Calculated properties

Formula  Space group  Case  Functional  Volume per atom [Å³ per atom]  experimental value
Ba₂SrTi₃O₉  P3̄m1, #164  -  MACE-MPA-0+D3(BJ) (machine-learned potential)  12.6  -
LaOBiS2  P4/nmm  +0.75% uniaxial strain along [110]  PBE+D3(BJ)  22.6  -
Na₂LiSc₃S₆  P2/m, #10  -  PBEsol  17.9  -
LaAsO₄  I4₁/amd, #141  at a pressure of 16 GPa  PET-OMat-S+D3(BJ) (machine-learned potential)  13.5  -
RuCu₃  Pmmm, #47  -  PET-OMat-S (machine-learned potential)  12.5  -
Hf2NbN3  Cmcm  -  PET-OMAD-S (machine-learned potential)  11.1  -
Ti₄Si₃Ge  P2/m, #10  -  rev-vdW-DF2  15.1  -
InGaTe₂  I222, #23  -3% (001) biaxial strain  PET-MAD-S 1.6 (machine-learned potential)  30.0  -
Sr2HfPbO6  I4/m  -  WC  14.2  -
D022 VNi₃  -  -  CHGNet 0.3.0 (machine-learned potential)  11.1  volume = 11.14 Å³/atom (diffraction)
ZnTe  F4̄3m, #216  -  PBE  29.8  volume = 28.22 Å³/atom (diffraction)
TaVRe  Imma, #74  uniaxial strain ε = -1% along [001]  PET-MAD-S 1.6 (machine-learned potential)  15.6  -
AgAlSeS  I212121  -3% biaxial strain in the (001) plane  PBE  22.9  -
Sc5Si3  P63/mcm  -  PBE  19.7  -
10H-ZnS  P63mc  started as P63mc (form 1)  PBEsol  19.2  volume = 19.76 Å³/atom (10-layer polytype, diffraction)
rutile VO₂  -  -  PBEsol  9.6  volume = 9.77 Å³/atom (diffraction)